First-principles data

Formula	Symmetry	Case	Theory	Remark	Volume [Å^3/atom]	lab value
Ge2Bi2Se2Te3	Cm	-	PBEsol	-	29.4	-
HgCd₂S₂Se	No. 156	-	LDA	-	25.5	-
LiV₃Zn₂O₈	No. 12	-	PBE+U	-	10.8	-
RbCaInP₂	No. 115	(001) plane strained biaxially by +1.2%	PBEsol+D3(BJ)	-	32.1	-
Lu₃CuS₃Te₂	No. 189	-	PBE	-	36.4	-
hcp Hf	-	-	PBE	-	22.6	volume = 22.38 Å³/atom (diffraction)
ThGa2C	R-3m	-	MACE-MPA-0 (machine-learned potential)	-	18.9	-
B20 CoSi	No. 198	-	PBEsol	-	10.5	-
TiMo₂SnSe₈	No. 12	-	PET-MAD-S 1.6 (machine-learned potential)	-	23.6	-
MnCuCd₂	No. 123	(001) plane strained biaxially by -2.4%	MACE-MPA-0 (machine-learned potential)	-	17.0	-
InSi2NbO8	I-4m2	-	vdW-DF-C09	-	10.7	-
SiWO₅	No. 38	-	PBEsol	-	11.4	-
WMo3S8	Pmm2	+1.5% biaxial strain in the (010) plane	GFN1-xTB (tight binding)	doubtful: it relaxed to a cell whose proportions differ from the given one's by over 8%	18.0	-
TlTi₅Se₈	No. 12	-	PBE	-	21.6	volume = 21.22 Å³/atom (diffraction)
CsCaBr₃	No. 194	-	PBE	-	40.2	-
Li₃In	No. 225	-	PET-MAD-S 1.6 (machine-learned potential)	-	18.3	-
PtPdNi2Si4	Pm	-	SevenNet-l3i5 (machine-learned potential)	-	13.6	-
chalcopyrite CuGaTe₂	No. 122	-	PBE	-	28.3	-
Sn₃GeSi₂	No. 44	-	PBE	-	28.5	-
tetragonal perovskite LiLaTi₂O₆	-	-	MACE-MPA-0 (machine-learned potential)	-	11.9	-
Cd₃Ge₂MgO₆	No. 99	-	LDA+U	-	13.5	-
Zr₂TiNbN₄	No. 47	-	MACE-MPA-0 (machine-learned potential)	-	11.4	-
Pd₃Au₂CuSn₆	No. 164	-	rSCAN	-	20.6	-
Cu₂AlSb	No. 31	-1.5% strain applied along the [001] axis	PBE	-	17.0	-